* Ag2La2O5 [#12]: PBEsol cell volume per atom 15 Å^3/atom
* NiSiZn2 [#194]: PBEsol DOS within ~0.2 eV of EF 0.287 states/eV per atom, VRH shear modulus G 53.16 GPa, E_VRH 141.4 GPa, elastic stiffness constant C11 267.8 GPa, elastic stiffness constant C12 133.1 GPa, elastic stiffness constant C13 57.96 GPa
* FeCd2Ag [P4/mmm], +3% biaxial strain in the (001) plane, other dimensions held: HSE06 DOS within ~0.2 eV of EF 0.333 states/eV per atom, spin polarisation near the Fermi level -29.86 %, maximum local spin moment 3.457 μB, E_strained − E_unstrained 15.16 meV atom⁻¹, average in-plane stress (σxx + σyy)/2 (tensile > 0) 3.903 GPa
* AgCuSe4SiZn [#82], -0.5% biaxial strain in the (100) plane: HSE06 cell volume per atom 23 Å^3/atom
* AuC4CuRb2 [#47]: HSE06 highest Γ-point phonon frequency of the simulation cell 2081 1/cm, mixing energy relative to RbCuC2 and RbAuC2 in the P42/mmc structure 0.220 meV atom⁻¹
* Ge2IrMnY [#22]: PET-OMat-S (machine-learned potential) highest Γ-point phonon frequency of the simulation cell 282.4 1/cm
* Cu3Au-type Pt3V, +1.5% uniaxial strain along [001]: GAM cell volume per atom 15 Å^3/atom; vs experiment: unstrained Pt3V (Pm-3m): volume = 14.49 Å³/atom (diffraction)
* Al2InMn [#139]: HISS (remark: doubtful) lowest Γ-point phonon frequency excluding acoustic modes (imaginary reported as negative) 102.7 1/cm
* AlAuZr [#186], on the lattice of ZrAuGa: r2SCAN computed bandgap energy 0.0 eV
* MnTa2 [#11]: HSE06 K0 219 GPa
* Al4As3GaN2 [#160]: PBEsol cell volume per atom 17 Å^3/atom
* ordered Mg0.5Zn0.5S [#26]: PET-MAD-S 1.6 (machine-learned potential) formation enthalpy -1.3 eV/atom
* ordered Cd0.4Hg0.4Zn0.2Se [#160]: Stillinger-Weber (force field) (remark: without LO-TO splitting) highest optical phonon frequency at Γ 309 1/cm
* Cl4Cs2RbTl [#139], -1% uniaxial strain along [001]: PBEsol cell volume per atom 37 Å^3/atom
* ordered VW0.5Mo0.5 [#225]: PET-MAD-S 1.6 (machine-learned potential) cell volume per atom 15 Å^3/atom
* Ca2LaN2 [R-3m]: RPA@r2SCAN formation enthalpy -1.0 eV/atom
* monoclinic AlNbO4 [#12], +3% uniaxial strain along [010]: HSE06 computed minimum direct band gap 5.260 eV
* AgNiSn8 [#21]: vdW-DF-cx (remark: doubtful: it includes the strain energy of another functional's geometry) formation enthalpy -0.1 eV/atom
* NbNi2 [#63]: r2SCAN+rVV10 DOS within ~0.4 eV of EF 0.592 states/eV per atom
* La2O3Y [#164], -1.2% biaxial strain in the (0001) plane: GAM DOS within ~0.2 eV of EF 0.607 states/eV per atom, E_strained − E_unstrained 3.443 meV atom⁻¹, average in-plane stress (σxx + σyy)/2 (tensile > 0) -2.124 GPa
* ordered Sn1.5Si1.5N4 [#166]: PBEsol formation enthalpy -0.4 eV/atom
* ordered Ag2AuTa0.5Nb0.5Se1.5S2.5 [#6]: PBEsol longitudinal acoustic velocity (polycrystalline average) 2.980 km s⁻¹, vt (polycrystal) 1.622 km s⁻¹, elastic-constant Debye temperature TD 180.7 K
* ordered AlAs0.5Sb0.5 [#21]: HSE06 computed bandgap energy 1.7 eV
* GeMg2O4 [#121]: HSE06 lowest Γ-point phonon frequency excluding acoustic modes (imaginary reported as negative) 228.5 1/cm
* KCdSbCl6 [P312], -1% biaxial strain in the (0001) plane: HISS+SOC computed minimum direct band gap 4.393 eV, E_strained − E_unstrained 0.700 meV atom⁻¹, average in-plane stress (σxx + σyy)/2 (tensile > 0) -0.354 GPa
* Ni3RhSi8 [#221]: PBEsol K0 170 GPa
* IrLiSe2 [#166], +3% biaxial strain in the (11-20) plane, other dimensions held: LDA E_strained − E_unstrained 12.91 meV atom⁻¹, average in-plane stress (σxx + σyy)/2 (tensile > 0) 3.678 GPa
* Al2LuPd4Y [#187]: r2SCAN phonon-limited basal-plane resistivity at 300 K 12.90 μΩ·cm, phonon resistivity ρph parallel to c at T = 300 K 23.72 μΩ·cm, electron-phonon coupling strength λ 0.335, 300 K electron mean free path 8.463 nm
* InLa [#63]: SG4 DOS within ~0.2 eV of EF 1.278 states/eV per atom, Fermi-surface average of vF 2.025 10⁵ m/s
* Al2Fe3Ga [#123], -3.6% biaxial strain in the (001) plane: v2-sregTM computed bandgap energy 0.0 eV
* MgCdZnO3 [P3m1]: r2SCAN a 3.317 Å, cell length c 8.348 Å, calculated density 5.220 g/cm3, average distance from each atom to its closest neighbor 1.997 Å, shortest Cd–neighbor distance in the first coordination shell 2.165 Å, distance from cadmium to the furthest atom in its first coordination sphere 2.203 Å
* TiIr2Zn [P4/mmm]: HSE06 DOS within ~0.2 eV of EF 0.104 states/eV per atom